Calculated properties

| Formula | Space group | Case | Functional | Remark | Result | lab value |
|---|---|---|---|---|---|---|
| NaBa4B10O18ClF2 | P21/c | - | r2SCAN | - | magnetic moment 0.00 μB per atom | - |
| orthorhombic YMnIr | No. 74 | - | r²SCAN+rVV10 | - | density 10.49 g/cm³; ΔE vs. competing phases -29 meV per atom; cohesive energy of the solid 5.80 eV atom⁻¹; D(EF) 0.64 per eV per atom | - |
| orthorhombic InSbS3 | No. 62 | - | r²SCAN+rVV10 | - | bulk modulus B0 36 GPa | - |
| rhombohedral Tl2Nb3Se6 | No. 155 | - | r2SCAN | - | mean atomic volume 24.6 A^3/atom | - |
| orthorhombic Zr4AlN2 | No. 63 | - | r²SCAN+rVV10 | - | mean atomic volume 15.7 A^3/atom | - |
| M′-type NdTaO4 | - | - | r2SCAN | 4f moments left out | magnetic moment 0.00 μB per atom | - |
| rhombohedral CdGaSbTe | No. 160 | interstitial Na atom (Na_i) | the study of a defect (r²SCAN+rVV10, against HSE06's band edges) | - | ΔEf of the defect at midgap under optimal growth conditions for its formation 0.49 eV; ΔEf of the interstitial (EF at mid-gap, μ of the pure element) -0.71 eV | - |
| rhombohedral Zr2Al4C5 | No. 166 | - | r2SCAN | - | mean atomic volume 12.0 A^3/atom | Zr2Al4C5 (R3m): volume = 11.86 Å³/atom (diffraction) |
| tetragonal PmAlSi | No. 109 | (110)-oriented surface | r2SCAN | - | workfunction 3.88 eV | - |
| orthorhombic Sc3OsC4 | No. 71 | (112)-oriented surface | r²SCAN+rVV10 | - | surface formation energy 1.98 J/m2 | - |
| rhombohedral Na2Pt3In | No. 166 | - | r2SCAN | - | mean atomic volume 18.9 A^3/atom | - |
| hexagonal Tc2N | No. 194 | (0001)-oriented surface | r2SCAN | - | surface formation energy 1.63 J/m2 | - |